hexagonal Hf4ZnN2S (P-6m2); r2SCAN+rVV10; computed band gap: 0.00 eV
CaPdAu6 (I4/mmm); HSE06 hybrid DFT (remark: without LO-TO splitting); ω_max(Γ): 236 1/cm
CrB-type tantalum monoboride, [001] axis strained uniaxially by -0.75%; DFT-LDA; computed band gap: 0.00 eV [experiment: unstrained TaB (Cmcm): band gap 0 eV (a metal, no gap)]
BaSO4 (I41/amd); DFT (PBEsol); elastic constant C11: 102.3 GPa; elastic constant C12: 10.25 GPa; elastic constant C13: 42.81 GPa; elastic constant C33: 176.2 GPa; elastic constant C44: 20.35 GPa
trigonal TaTiN (P31m); DFT (PBEsol); elastic constant C33: 448.0 GPa; elastic constant C44: 140.3 GPa; Poisson's ratio (Voigt–Reuss–Hill average): 0.276; isotropic aggregate VP: 6.411 km s⁻¹; polycrystalline shear wave velocity: 3.567 km s⁻¹; elastic Debye temperature θD: 509.8 K
monoclinic BaCF (C2/m); DFT (PBEsol); ΔHf: -1.90 eV per atom
K2CaCl4 (C2/m); HSE06 hybrid DFT; computed band gap: 6.47 eV
NiCu7 (Fm-3m), on the lattice of PdCu7; DFT-LDA; D(E) averaged from about 0.2 eV below to about 0.2 eV above EF: 0.338 states/eV per atom; largest on-site spin moment: 0.000 μB
triclinic HgGaAlSeTe3 (P1); DFT (PBEsol); ΔHf: -0.36 eV per atom
monoclinic Rb2TeBr4I2 (C2/m); BEEF-vdW; ΔHf: -1.18 eV per atom
Nb6Cu3Ag (Amm2), -2.25% biaxial strain in the (010) plane; HSE06 hybrid DFT; cell volume per atom: 15.7 A^3/atom
tetragonal MnInAl (P4_2/mmc); HSE06 hybrid DFT (remark: not the ground state; doubtful; without LO-TO splitting); ω_max(Γ): 279 1/cm
cubic AgCoP (F-43m); r2SCAN meta-GGA; cell volume per atom: 15.3 A^3/atom
rhombohedral silicon monophosphide (R-3m), 3 GPa; rev-vdW-DF2 (remark: without LO-TO splitting); ω_max(Γ): 554 1/cm [experiment: SiP (Cmc21) at ambient pressure: highest zone-centre phonon 554 cm⁻¹ (polarised Raman)]
PtPbPO6 (P312), on the lattice of PtPbAsO6; HSE06 hybrid DFT (remark: without LO-TO splitting); ω_max(Γ): 705 1/cm
rhombohedral ordered Cs0.5K0.5Br0.5I0.5 (R3m), [0001] axis strained uniaxially by +1%; PBEsol+SOC; computed band gap: 3.33 eV
tetragonal MgHfPd2 (P4/mmm); DFT (PBEsol); bulk modulus B: 105 GPa
trigonal ordered Na0.5Li0.5BeAs (P-3m1); PET-OMAD-S (machine-learned potential); G_VRH: 37.09 GPa; Young's modulus E in the Hill approximation: 89.22 GPa; elastic constant C11: 167.1 GPa; elastic constant C12: 40.38 GPa; elastic constant C13: 12.02 GPa; elastic constant C33: 57.11 GPa
tetragonal Ca4AsSbO (I4mm); r2SCAN+D3(BJ); ΔHf: -1.95 eV per atom
Sn2PtSe6 (P-3m1); DFT-LDA (remark: doubtful: it relaxed to a cell whose proportions differ from the given one's by over 8%); cell volume per atom: 22.6 A^3/atom
monoclinic ordered Sr2Cd0.5Hg0.5As2 (Cm), (001) in-plane biaxial strain of +1%; DFT-LDA; cell volume per atom: 27.3 A^3/atom
trigonal BaLaZn2Sn2 (P-3m1); r2SCAN meta-GGA; ρ(300 K): 111.0 μΩ-cm
orthorhombic FrLiS (Cmcm); DFT (PBEsol); cell volume per atom: 34.9 A^3/atom
rhombohedral Li4CdN2 (R-3m); r2SCAN meta-GGA; cell volume per atom: 10.9 A^3/atom
tetragonal Tl3BiSe4 (I4/mmm); DFT (PBEsol); D(E) averaged from about 0.2 eV below to about 0.2 eV above EF: 0.436 states/eV per atom; G_VRH: 15.05 GPa; Young's modulus E in the Hill approximation: 40.92 GPa; elastic constant C11: 91.10 GPa; elastic constant C12: 41.75 GPa; elastic constant C13: 28.41 GPa
cubic SnPo (F-43m); HSE06 hybrid DFT; cell volume per atom: 48.6 A^3/atom
tetragonal IrIn6 (P4/mmm), (110) in-plane biaxial strain of +3%; PET-MAD-S 1.6 (machine-learned potential) (remark: without LO-TO splitting); ω_max(Γ): 168 1/cm
orthorhombic BaCaZnAs2 (Cmc2_1); DFT (PBEsol); conduction-band effective mass: 0.28 mₑ
monoclinic AgBSe2 (C2/c); r2SCAN+rVV10 (remark: doubtful: it relaxed to a cell whose proportions differ from the given one's by over 8%); cell volume per atom: 19.7 A^3/atom
hexagonal Ni3In (P6_3/mmc), (11-20) in-plane biaxial strain of +4.5%; HSE06 hybrid DFT; computed band gap: 0.00 eV [experiment: unstrained Ni3In (P63/mmc): band gap 0 eV (a metal, no gap)]
tetragonal CsIn2ClBr2 (I4/mmm); r2SCAN meta-GGA; frequency of the lowest Γ-point optical mode (negative values denote imaginary frequencies): -34.97 1/cm
orthorhombic Ta3Pd (Cmmm); HSE06 hybrid DFT; D(E) averaged from about 0.2 eV below to about 0.2 eV above EF: 0.804 states/eV per atom; ⟨vF⟩: 4.304 10⁵ m/s; G_VRH: 45.26 GPa; Young's modulus E in the Hill approximation: 126.6 GPa; Poisson's ratio (Voigt–Reuss–Hill average): 0.399; isotropic aggregate VP: 4.134 km s⁻¹